First-principles data

At the HSE03 level, Ta₂SrLi₂O₇ (space group I4/mmm) shows a theoretical direct band gap of 3.888 eV. In the lab, Ta2SrLi2O7 (Cmcm) shows an optical gap of 3.9 eV (roughly, at an unstated temperature, by diffuse reflectance, on a powder).
At the DFT (PBE) level, Zn₆AuNi₅ (space group Pmmm) (+3% biaxial strain in the (100) plane) shows an average volume per atom of 13 Å³/atom.
At the vdW-DF-C09 level, cubic TiPbO₃ shows a directionally averaged hole effective mass (harmonic mean) of 0.423 mₑ.
According to PET-MAD-S 1.6 (machine-learned potential), Ca₂Rb₃Cl₇ (space group I4/mmm) (-2% biaxial strain in the (110) plane) has a strain-induced change in total energy of 3.150 meV/atom and a half-trace of the in-plane stress tensor (compression negative) of -0.796 GPa.